Calculated properties

| Crystal | Space group | Case | Functional | Remark | Result | lab value |
|---|---|---|---|---|---|---|
| trigonal CsKAsF₆ | P3m1 | - | DFT (PBEsol) | - | min. optical phonon freq. at Γ (imag. as negative) 44.77 1/cm | - |
| hexagonal calcium telluride | P6₃/mmc | ε_[11̄00] = +1%, uniaxial | PET-OMat-S+D3(BJ) (machine-learned potential) | - | atomic volume 31.7 A^3/atom | unstrained CaTe (Fm-3m): volume = 31.93 Å³/atom (diffraction) |
| monoclinic MnFeCo₂Ni₆ | Pm | - | SevenNet-l3i5 (machine-learned potential) | - | G_VRH 95.36 GPa; polycrystalline Young's modulus (Hill) 244.2 GPa; maximum zone-centre phonon frequency ω_max of the modelled cell 349.4 1/cm; ΔH_mix relative to FeCoNi₃ (R3m) and MnCoNi₃ (R3m) 10.55 meV atom⁻¹; VRH Poisson's ratio 0.281; polycrystalline longitudinal sound velocity 5.851 km/s | - |
| wolframite-type indium vanadate | P2/c | - | DFT (r2SCAN) | - | min. optical phonon freq. at Γ (imag. as negative) 92.91 1/cm; average ε∞ 6.138; orientationally averaged refractive index in the long-wavelength limit 2.478 | - |
| orthorhombic Cu₂ZnSiS₂Se₂ | Fmm2 | P = 4 GPa | hybrid DFT (HSE06) | - | calculated direct gap Eg,dir 2.165 eV | - |
| cubic CrCo₂Al | Fm3̄m | (001) biaxial strain, ε = +2% | DFT-LDA | - | density of states within about 0.2 eV of the Fermi energy 1.094 states/eV per atom; average Fermi velocity 1.159 10⁵ m/s; spin polarization ratio near the Fermi energy 95.59 %; highest spin moment of any atom 1.425 μ_B | - |
| orthorhombic Ge₂STe | Pmn2₁ | - | r²SCAN+rVV10 | - | atomic volume 24.9 A^3/atom | - |
| tetragonal TaPd | P4/nmm | ε_[100] = +0.8%, uniaxial | SevenNet-0 (machine-learned potential) | without LO-TO splitting | highest-frequency Γ mode without LO–TO splitting 188 1/cm | - |
| rhombohedral Sn₂Si₂Ge | R3m | - | DFT (r2SCAN) | - | density of states within about 0.2 eV of the Fermi energy 0.026 states/eV per atom | - |
| Cd5HgSSe5 | R3 | - | Stillinger-Weber (force field) | - | atomic volume 27.3 A^3/atom | - |
| hexagonal Sc₂N | P6₃mc | - | DFT-LDA | - | density of states within about 0.2 eV of the Fermi energy 0.848 states/eV per atom | - |
| SnGeTi2O6 | Pm | - | r²SCAN+rVV10 | - | hole effective mass mh* harmonically averaged over directions 1.763 m₀; maximum zone-centre phonon frequency ω_max of the modelled cell 809.9 1/cm | - |
| hexagonal CdPbSSe | P6̄m2 | - | B1WC | - | calculated energy gap 1.17 eV | - |
| hexagonal rhenium ditelluride | P6₃/mmc | - | rVV10 | - | atomic volume 27.3 A^3/atom | - |
| monoclinic Ca₂MgPd₂ | C2/m | - | DFT (r2SCAN) | - | atomic volume 22.6 A^3/atom | - |
| cubic Ag₃Ga | Pm3̄m | (111) biaxial strain, ε = +1.6% | DFT (PBEsol) | - | density of states within about 0.2 eV of the Fermi energy 0.315 states/eV per atom; average Fermi velocity 11.22 10⁵ m/s; total energy per atom referenced to zero strain 4.445 meV atom⁻¹; average in-plane normal stress (+ tensile, − compressive) 2.324 GPa | - |